DFT results

crystal  space group  functional  result  expt.
tetragonal Ge4IrPd3Y2  P4mm, #99  DFT-r2SCAN  intraband plasma frequency 4.45 eV; rms Fermi velocity ⟨v_F²⟩^(1/2) 5.49 ×10⁵ m/s; interconnect figure of merit ρλ 14.2 ×10⁻¹⁶ Ω m²; minimum plasma energy ħω_p 2.64 eV; maximum plasma energy ħω_p 5.12 eV; resistivity–mean free path product along the best axis 10.8 ×10⁻¹⁶ Ω m²  -
WPt6Cu5  Cmmm  DFT-r2SCAN  intraband plasma frequency 4.25 eV; rms Fermi velocity ⟨v_F²⟩^(1/2) 4.47 ×10⁵ m/s; interconnect figure of merit ρλ 13.8 ×10⁻¹⁶ Ω m²; minimum plasma energy ħω_p 3.76 eV; maximum plasma energy ħω_p 4.57 eV; resistivity–mean free path product along the best axis 11.9 ×10⁻¹⁶ Ω m²  -
orthorhombic IrNiY6  Pmc2_1, #26  DFT-r2SCAN  intraband plasma frequency 1.38 eV; rms Fermi velocity ⟨v_F²⟩^(1/2) 1.40 ×10⁵ m/s; interconnect figure of merit ρλ 41.0 ×10⁻¹⁶ Ω m²; minimum plasma energy ħω_p 1.20 eV; maximum plasma energy ħω_p 1.48 eV; resistivity–mean free path product along the best axis 36.2 ×10⁻¹⁶ Ω m²  -
trigonal C2N4Zr9  P-3c1, #165  DFT-r2SCAN  intraband plasma frequency 2.46 eV; rms Fermi velocity ⟨v_F²⟩^(1/2) 2.13 ×10⁵ m/s; interconnect figure of merit ρλ 19.7 ×10⁻¹⁶ Ω m²; minimum plasma energy ħω_p 2.43 eV; maximum plasma energy ħω_p 2.53 eV; resistivity–mean free path product along the best axis 19.7 ×10⁻¹⁶ Ω m²  -
Pd2AsTe  P-6m2  DFT-r2SCAN  intraband plasma frequency 5.85 eV; rms Fermi velocity ⟨v_F²⟩^(1/2) 7.14 ×10⁵ m/s; interconnect figure of merit ρλ 11.0 ×10⁻¹⁶ Ω m²; minimum plasma energy ħω_p 5.65 eV; maximum plasma energy ħω_p 6.23 eV; resistivity–mean free path product along the best axis 9.98 ×10⁻¹⁶ Ω m²  -
tetragonal AlLa2Pd3Zn4  P-4m2, #115  DFT-r2SCAN  intraband plasma frequency 4.25 eV; rms Fermi velocity ⟨v_F²⟩^(1/2) 4.98 ×10⁵ m/s; interconnect figure of merit ρλ 14.7 ×10⁻¹⁶ Ω m²; minimum plasma energy ħω_p 2.93 eV; maximum plasma energy ħω_p 4.77 eV; resistivity–mean free path product along the best axis 11.7 ×10⁻¹⁶ Ω m²  -
Ca2Pd2AgIn5  P4/mbm  DFT-r2SCAN  intraband plasma frequency 4.92 eV; rms Fermi velocity ⟨v_F²⟩^(1/2) 7.10 ×10⁵ m/s; interconnect figure of merit ρλ 15.5 ×10⁻¹⁶ Ω m²; minimum plasma energy ħω_p 4.51 eV; maximum plasma energy ħω_p 5.65 eV; resistivity–mean free path product along the best axis 11.9 ×10⁻¹⁶ Ω m²  -
La2PdCu5  Cmcm  DFT-r2SCAN  intraband plasma frequency 3.47 eV; rms Fermi velocity ⟨v_F²⟩^(1/2) 4.07 ×10⁵ m/s; interconnect figure of merit ρλ 17.7 ×10⁻¹⁶ Ω m²; minimum plasma energy ħω_p 2.44 eV; maximum plasma energy ħω_p 3.94 eV; resistivity–mean free path product along the best axis 14.3 ×10⁻¹⁶ Ω m²  -
Zr4C3As  P63/mmc  DFT-r2SCAN  intraband plasma frequency 3.84 eV; rms Fermi velocity ⟨v_F²⟩^(1/2) 6.05 ×10⁵ m/s; interconnect figure of merit ρλ 20.6 ×10⁻¹⁶ Ω m²; minimum plasma energy ħω_p 2.03 eV; maximum plasma energy ħω_p 4.48 eV; resistivity–mean free path product along the best axis 15.1 ×10⁻¹⁶ Ω m²  -
BaLa2MnN4  Cmcm  DFT-r2SCAN  intraband plasma frequency 1.70 eV; rms Fermi velocity ⟨v_F²⟩^(1/2) 4.04 ×10⁵ m/s; interconnect figure of merit ρλ 72.1 ×10⁻¹⁶ Ω m²; minimum plasma energy ħω_p 0.46 eV; maximum plasma energy ħω_p 2.85 eV; resistivity–mean free path product along the best axis 26.1 ×10⁻¹⁶ Ω m²  -
4H(a)-tantalum diselenide  -  r2SCAN+rVV10  intraband plasma frequency 2.07 eV; rms Fermi velocity ⟨v_F²⟩^(1/2) 2.81 ×10⁵ m/s; interconnect figure of merit ρλ 35.2 ×10⁻¹⁶ Ω m²; minimum plasma energy ħω_p 1.15 eV; maximum plasma energy ħω_p 2.40 eV; resistivity–mean free path product along the best axis 25.3 ×10⁻¹⁶ Ω m²  TaSe2 (P63/mmc): plasma energy = 0.746 eV (single crystal, along c, polarised reflectivity)
monoclinic GeSc6Se5  C2/m, #12  DFT-r2SCAN  intraband plasma frequency 4.03 eV; rms Fermi velocity ⟨v_F²⟩^(1/2) 5.01 ×10⁵ m/s; interconnect figure of merit ρλ 16.1 ×10⁻¹⁶ Ω m²; minimum plasma energy ħω_p 3.75 eV; maximum plasma energy ħω_p 4.26 eV; resistivity–mean free path product along the best axis 14.8 ×10⁻¹⁶ Ω m²  -
tetragonal Cu4Ga3GeSr2  P-4m2, #115  DFT-r2SCAN  intraband plasma frequency 4.96 eV; rms Fermi velocity ⟨v_F²⟩^(1/2) 6.51 ×10⁵ m/s; interconnect figure of merit ρλ 13.8 ×10⁻¹⁶ Ω m²; minimum plasma energy ħω_p 2.68 eV; maximum plasma energy ħω_p 5.77 eV; resistivity–mean free path product along the best axis 10.3 ×10⁻¹⁶ Ω m²  -
rhombohedral Co3Ga2V3  R3m, #160  DFT-r2SCAN  intraband plasma frequency 1.14 eV; rms Fermi velocity ⟨v_F²⟩^(1/2) 1.29 ×10⁵ m/s; interconnect figure of merit ρλ 53.0 ×10⁻¹⁶ Ω m²; minimum plasma energy ħω_p 0.30 eV; maximum plasma energy ħω_p 1.38 eV; resistivity–mean free path product along the best axis 36.4 ×10⁻¹⁶ Ω m²  -
cubic Cu4InYb  F-43m, #216  DFT-r2SCAN  intraband plasma frequency 4.17 eV; rms Fermi velocity ⟨v_F²⟩^(1/2) 3.93 ×10⁵ m/s; interconnect figure of merit ρλ 12.2 ×10⁻¹⁶ Ω m²  -
rhombohedral PaPu2Zn6  R-3m, #166  DFT-r2SCAN  intraband plasma frequency 2.96 eV; rms Fermi velocity ⟨v_F²⟩^(1/2) 3.91 ×10⁵ m/s; interconnect figure of merit ρλ 24.4 ×10⁻¹⁶ Ω m²; minimum plasma energy ħω_p 2.49 eV; maximum plasma energy ħω_p 3.72 eV; resistivity–mean free path product along the best axis 14.8 ×10⁻¹⁶ Ω m²  -
monoclinic osmium disilicide (OsSi2)  C2/m, #12  DFT-r2SCAN  intraband plasma frequency 1.05 eV; rms Fermi velocity ⟨v_F²⟩^(1/2) 2.47 ×10⁵ m/s; interconnect figure of merit ρλ 116 ×10⁻¹⁶ Ω m²; minimum plasma energy ħω_p 0.70 eV; maximum plasma energy ħω_p 1.42 eV; resistivity–mean free path product along the best axis 67.4 ×10⁻¹⁶ Ω m²  -
monoclinic Ba3N6Th2U  C2/m, #12  DFT-r2SCAN  intraband plasma frequency 2.33 eV; rms Fermi velocity ⟨v_F²⟩^(1/2) 4.35 ×10⁵ m/s; interconnect figure of merit ρλ 40.8 ×10⁻¹⁶ Ω m²; minimum plasma energy ħω_p 1.99 eV; maximum plasma energy ħω_p 2.64 eV; resistivity–mean free path product along the best axis 33.4 ×10⁻¹⁶ Ω m²  -
Sr3Pd2Zn2P4  P-3m1  DFT-r2SCAN  intraband plasma frequency 3.57 eV; rms Fermi velocity ⟨v_F²⟩^(1/2) 6.96 ×10⁵ m/s; interconnect figure of merit ρλ 32.1 ×10⁻¹⁶ Ω m²; minimum plasma energy ħω_p 0.18 eV; maximum plasma energy ħω_p 4.38 eV; resistivity–mean free path product along the best axis 21.4 ×10⁻¹⁶ Ω m²  -
hexagonal AuLa3Mg3Pt2  P-62m, #189  DFT-r2SCAN  intraband plasma frequency 3.38 eV; rms Fermi velocity ⟨v_F²⟩^(1/2) 3.78 ×10⁵ m/s; interconnect figure of merit ρλ 17.5 ×10⁻¹⁶ Ω m²; minimum plasma energy ħω_p 2.83 eV; maximum plasma energy ħω_p 4.27 eV; resistivity–mean free path product along the best axis 11.5 ×10⁻¹⁶ Ω m²  -
orthorhombic GeRbSnTe3  Cmcm, #63  r2SCAN+rVV10  intraband plasma frequency 1.89 eV; rms Fermi velocity ⟨v_F²⟩^(1/2) 5.45 ×10⁵ m/s; interconnect figure of merit ρλ 76.3 ×10⁻¹⁶ Ω m²; minimum plasma energy ħω_p 0.51 eV; maximum plasma energy ħω_p 2.93 eV; resistivity–mean free path product along the best axis 30.5 ×10⁻¹⁶ Ω m²  -
orthorhombic Ga8Sr3Zn3  Immm, #71  DFT-r2SCAN  intraband plasma frequency 3.94 eV; rms Fermi velocity ⟨v_F²⟩^(1/2) 7.09 ×10⁵ m/s; interconnect figure of merit ρλ 23.8 ×10⁻¹⁶ Ω m²; minimum plasma energy ħω_p 2.99 eV; maximum plasma energy ħω_p 4.57 eV; resistivity–mean free path product along the best axis 19.5 ×10⁻¹⁶ Ω m²  -
orthorhombic B4MoTi3W2  Amm2, #38  DFT-r2SCAN  intraband plasma frequency 3.89 eV; rms Fermi velocity ⟨v_F²⟩^(1/2) 4.56 ×10⁵ m/s; interconnect figure of merit ρλ 15.4 ×10⁻¹⁶ Ω m²; minimum plasma energy ħω_p 3.05 eV; maximum plasma energy ħω_p 5.16 eV; resistivity–mean free path product along the best axis 9.00 ×10⁻¹⁶ Ω m²  -
orthorhombic Au2CuGa2  Cmc2_1, #36  DFT-r2SCAN  intraband plasma frequency 5.68 eV; rms Fermi velocity ⟨v_F²⟩^(1/2) 9.06 ×10⁵ m/s; interconnect figure of merit ρλ 15.6 ×10⁻¹⁶ Ω m²; minimum plasma energy ħω_p 4.04 eV; maximum plasma energy ħω_p 7.36 eV; resistivity–mean free path product along the best axis 10.1 ×10⁻¹⁶ Ω m²  -
tetragonal Pt3ScZn2  P4/mmm, #123  DFT-r2SCAN  intraband plasma frequency 4.66 eV; rms Fermi velocity ⟨v_F²⟩^(1/2) 6.39 ×10⁵ m/s; interconnect figure of merit ρλ 16.1 ×10⁻¹⁶ Ω m²; minimum plasma energy ħω_p 4.51 eV; maximum plasma energy ħω_p 4.95 eV; resistivity–mean free path product along the best axis 15.4 ×10⁻¹⁶ Ω m²  -
triclinic Cu7PtZn4  P-1, #2  DFT-r2SCAN  intraband plasma frequency 6.94 eV; rms Fermi velocity ⟨v_F²⟩^(1/2) 8.72 ×10⁵ m/s; interconnect figure of merit ρλ 9.33 ×10⁻¹⁶ Ω m²; minimum plasma energy ħω_p 6.48 eV; maximum plasma energy ħω_p 7.39 eV; resistivity–mean free path product along the best axis 8.46 ×10⁻¹⁶ Ω m²  -
cubic Ni8RhSe8  Fm-3m, #225  DFT-r2SCAN  intraband plasma frequency 2.72 eV; rms Fermi velocity ⟨v_F²⟩^(1/2) 2.43 ×10⁵ m/s; interconnect figure of merit ρλ 18.3 ×10⁻¹⁶ Ω m²; spin polarization of the current 25 %  -
cubic InNbTi6  Pm-3, #200  DFT-r2SCAN  intraband plasma frequency 2.34 eV; rms Fermi velocity ⟨v_F²⟩^(1/2) 1.87 ×10⁵ m/s; interconnect figure of merit ρλ 17.7 ×10⁻¹⁶ Ω m²  -
tetragonal Au8Pd4Sr  I4/mmm, #139  DFT-r2SCAN  intraband plasma frequency 4.64 eV; rms Fermi velocity ⟨v_F²⟩^(1/2) 6.81 ×10⁵ m/s; interconnect figure of merit ρλ 16.8 ×10⁻¹⁶ Ω m²; minimum plasma energy ħω_p 4.21 eV; maximum plasma energy ħω_p 4.83 eV; resistivity–mean free path product along the best axis 16.0 ×10⁻¹⁶ Ω m²  -
monoclinic HfN4TaY2  P2/m, #10  DFT-r2SCAN  intraband plasma frequency 5.62 eV; rms Fermi velocity ⟨v_F²⟩^(1/2) 7.48 ×10⁵ m/s; interconnect figure of merit ρλ 12.2 ×10⁻¹⁶ Ω m²; minimum plasma energy ħω_p 5.29 eV; maximum plasma energy ħω_p 5.80 eV; resistivity–mean free path product along the best axis 11.5 ×10⁻¹⁶ Ω m²  -
hexagonal As2PdTi6  P-62m, #189  DFT-r2SCAN  intraband plasma frequency 3.11 eV; rms Fermi velocity ⟨v_F²⟩^(1/2) 2.68 ×10⁵ m/s; interconnect figure of merit ρλ 14.3 ×10⁻¹⁶ Ω m²; minimum plasma energy ħω_p 2.10 eV; maximum plasma energy ħω_p 4.49 eV; resistivity–mean free path product along the best axis 7.00 ×10⁻¹⁶ Ω m²  -
orthorhombic BaNaP4Rh4  Cmmm, #65  DFT-r2SCAN  intraband plasma frequency 3.33 eV; rms Fermi velocity ⟨v_F²⟩^(1/2) 5.00 ×10⁵ m/s; interconnect figure of merit ρλ 23.5 ×10⁻¹⁶ Ω m²; minimum plasma energy ħω_p 2.89 eV; maximum plasma energy ħω_p 3.69 eV; resistivity–mean free path product along the best axis 19.1 ×10⁻¹⁶ Ω m²  -